Simulation summary

Within r²SCAN linear response, Monte Carlo, KPdF₃ in Pnma, #62 (transition: Néel) is found to have a T_N (linear response) of 709 K. Within r²SCAN linear response, Monte Carlo, K₂OsTaO₆ in P4/mmm, #123 (transition: Néel) is found to have a T_N (linear response) of 651 K. Within r²SCAN linear response, Monte Carlo, 4H-SrMnO₃ (transition: Néel) is found to have a T_N (linear response) of 231 K. Measurements on it find a Néel temperature of 278 K. Within r²SCAN linear response, Monte Carlo, CuCd₂O₂Cl₂ in I4/mmm, #139 is found to have a T_N (linear response) of 244 K. Within r²SCAN linear response, Monte Carlo, PbBiFeS₄ in Imm2, #44 is found to have a T_N (linear response) of 506 K. Rb2NiPdF6 in P4/mmm was studied in r²SCAN linear response, Monte Carlo, where its T_N (linear response) equals 559 K. Within PBE+U linear response, Monte Carlo, rhombohedral FeF3 in R-3c (transition: Néel) is found to have a T_N (linear response) of 411 K. In the lab, it shows a Néel temperature of 365 K (approximate). KAgNi₂F₆ in P4/mmm, #123 was studied in r²SCAN linear response, Monte Carlo, where its T_N (linear response) equals 300 K. RbFeTe₂ in I4̄m2, #119 was studied in r²SCAN linear response, Monte Carlo, where its T_N (linear response) equals 416 K. K₂NiCoCl₆ in P4/mmm, #123 (transition: Néel) was studied in r²SCAN+U linear response, Monte Carlo, where its T_N (linear response) equals 267 K. Within r²SCAN linear response, Monte Carlo, Ca₃Cu₂O₄Br₂ in I4/mmm, #139 is found to have a T_N (linear response) of 262 K. Within r²SCAN linear response, Monte Carlo, WBO₄ in I4₁/amd, #141 (transition: Néel) is found to have a T_N (linear response) of 129 K. La3Mn2As2F7 in Imm2 (transition: Néel) was studied in r²SCAN linear response, Monte Carlo, where its T_N (linear response) equals 245 K. Within r²SCAN linear response, Monte Carlo, Nd2CrO4 in I4/mmm is found to have a T_N (linear response) of 184 K. Within r²SCAN linear response, Monte Carlo, La₂Cu₂O₅ in C2/c, #15 is found to have a T_N (linear response) of 280 K. Measurements on La2Cu2O5 (phase not stated) find a Néel temperature of 117 K (NMR and muSR).